Task: estimate the LDA result for wurtzite HgTe in P63mc ((11-20)-plane biaxial strain: +1.2%).
Answer: calculated Eg 0.0 eV
Experimentally, unstrained HgTe (F-43m) has a band gap of 0.0 eV (300 K).

Task: estimate the LDA result for MgZn2O3 in Cm (+1.6% uniaxial strain along [100]).
Answer: calculated Eg 1.3 eV
Measurements on MgZn2O3 (alloy, P63mc) find a band gap of 3.99 eV (film, optical transmission).

Task: estimate the PBEsol result for Sc2AlN3 in P-3m1 (under uniaxial strain of -1% in the [11-20] direction).
Answer: calculated Eg 0.2 eV

Task: estimate the LAK result for WTiO4 in Pmn21 (at 8 GPa).
Answer: calculated Eg 0.0 eV

Q: What does GW (G0W0 from PBE) give for ordered GaTe0.5Se0.5 in P-6m2 (at 4 GPa) (remark: doubtful: the step to a band edge, which was taken from another method's bands, may not hold here)?
A: The calculated Eg is 0.5 eV.
Experimentally, GaTe0.5Se0.5 (alloy, monoclinic, C2/m) has a band gap of 1.8 eV (nanostructure, photoluminescence).

Q: What does PBE0@PBE give for MgSn3O4 in Cm (under uniaxial strain of +1.2% in the [001] direction)?
A: The calculated Eg is 2.5 eV.

Q: What does PBEsol give for CaCNSb in R3m?
A: The calculated Eg is 0.2 eV.

Task: estimate the LDA (VWN) result for GdCo3B2 in P6/mmm (+3% uniaxial strain along [0001], other dimensions held).
Answer: calculated Eg 0.0 eV

Q: What does PBEsol give for Ru2CoNi in P3m1?
A: The calculated Eg is 0.0 eV.

Q: What does PBE give for ordered Sn0.25Ge0.25Si0.5O2 in C2/m?
A: The calculated Eg is 2.6 eV.

Q: What does revTPSS give for ordered Mg0.75Hg0.25Se0.25Te0.75 in R3m?
A: The calculated Eg is 1.0 eV.

Task: estimate the r2SCAN+rVV10 result for In2AlNP2 in P3m1 (at 4.5 GPa).
Answer: calculated Eg 0.0 eV

Task: estimate the PBE0 result for PbGe2S3 in P-3m1.
Answer: calculated Eg 1.0 eV

Q: What does mBJ give for SnO2 in P6222?
A: The calculated Eg is 3.9 eV.
Experiment gives SnO2 (rutile, P42/mnm) a band gap of 3.8 eV (powder, UV-vis-NIR diffuse reflectance).

Q: What does GFN1-xTB (tight binding) give for ordered Ge0.3Si0.7 in Cm ((100) biaxial strain, ε∥ = +2%, ε⊥ = 0)?
A: The calculated Eg is 0.4 eV.
When Ge0.3Si0.7 (alloy, amorphous) is measured, the optical gap is 1.5 eV (film, hydrogenated amorphous alloy).

Task: estimate the PBEsol result for PbCaRuO4 in I4mm.
Answer: calculated Eg 0.0 eV

Q: What does PBE give for Cd2ZnSeTe2 in P3m1 ((10-10)-plane biaxial strain: +1.6%) (remark: doubtful: the gap is so narrow that the bands may be crossed or inverted)?
A: The calculated Eg is 0.1 eV.

Task: estimate the HSE06@PBE result for MoSSe in P-6m2 (under uniaxial strain of +2% in the [11-20] direction).
Answer: calculated Eg 1.1 eV
When MoSSe (Janus 1H monolayer, P3m1) is measured, the optical gap is 1.75 eV (monolayer, 77 K, photoluminescence).

Q: What does r2SCAN+rVV10 give for Co9Cu in Amm2?
A: The calculated Eg is 0.0 eV.

Q: What does PBEsol give for Pt6Au5Zn in P-6m2 (+0.8% biaxial strain in the (10-10) plane)?
A: The calculated Eg is 0.0 eV.

Task: estimate the HSE06@PBE result for ordered K0.5Li0.5AuS in Amm2 ((001)-plane biaxial strain: +0.8%).
Answer: calculated Eg 2.7 eV

Q: What does LDA give for AgCuBr2 in P-4m2?
A: The calculated Eg is 0.5 eV.

Q: What does HSE06@PBE give for WSeTe in P63mc ((0001) biaxial strain, ε∥ = +1.5%, ε⊥ = 0)?
A: The calculated Eg is 1.0 eV.

Task: estimate the PBE0@PBE result for GaAlO3 in R-3.
Answer: calculated Eg 6.2 eV
Experiment gives GaAlO3 (alloy, R-3c) a band gap of 6.45 eV (film, XPS energy-loss onset).

Q: What does HSE06@PBE give for ordered Mg0.5Cd0.5S in R-3m (under uniaxial strain of -0.8% in the [11-20] direction)?
A: The calculated Eg is 2.3 eV.

Task: estimate the rev-vdW-DF2 result for PbSi3C2Ge2 in R3m.
Answer: calculated Eg 0.0 eV

Q: What does PBEsol give for ordered YSc0.5In0.25Ga0.25N2 in Cm ((001)-plane biaxial strain: -1.2%)?
A: The calculated Eg is 0.7 eV.

Task: estimate the PBE0@PBE result for In3Ga2AlN6 in P3m1 (+1.5% shear strain between [11-20] and [1-100]).
Answer: calculated Eg 2.1 eV

Q: What does PBEsol give for MoAs2 in C2/m?
A: The calculated Eg is 0.0 eV.
Measurements on it find a band gap of 0 eV (a metal, no gap).

Task: estimate the WC result for TlPbBr3 in Pm-3m.
Answer: calculated Eg 1.4 eV

Task: estimate the HSE06 result for wurtzite CdS.
Answer: calculated Eg 1.9 eV
Measurements on CdS (P63mc) find a band gap of 2.4 eV (greenockite).

Q: What does PBEsol give for ScGe2NbO6 in Amm2 ((001)-plane biaxial strain: -1%)?
A: The calculated Eg is 2.8 eV.